Bulk modulus: calculated and measured

berlinite (AlPO4) (P3121). Calculations give 38 GPa with r2SCAN+rVV10 and 33 GPa with DFT-r2SCAN. Experiment gives 36 GPa (berlinite, single crystal, isothermal, K' assumed 4, diamond anvil cell XRD) and 29.3 GPa (berlinite, 298 K, adiabatic, constant electric field).

monazite-type BiPO4 (P21/c). Calculations give 94 GPa with DFT-HSE06, 117 GPa with r2SCAN+rVV10 and 108 GPa with DFT-r2SCAN. Measurements give 117 GPa (high-pressure powder X-ray diffraction) and 101 GPa (monazite-type monoclinic (phase II), 300 K, high-pressure powder XRD).

Na2CuF4 (P21/c). Calculations give 53.9 GPa with DFT-r2SCAN, 56 GPa with r2SCAN+U and 60 GPa with r2SCAN+U+rVV10. Measurements give 46.1 GPa (neutron powder diffraction to 5 GPa).

BaFeSi4O10 (P4/ncc). Calculations give 89.4 GPa with DFT-r2SCAN, 81.9 GPa with DFT-PBE and 94.3 GPa with DFT (LDA). Experiment gives 62 GPa (gillespite I (tetragonal), single crystal, isothermal, static compression).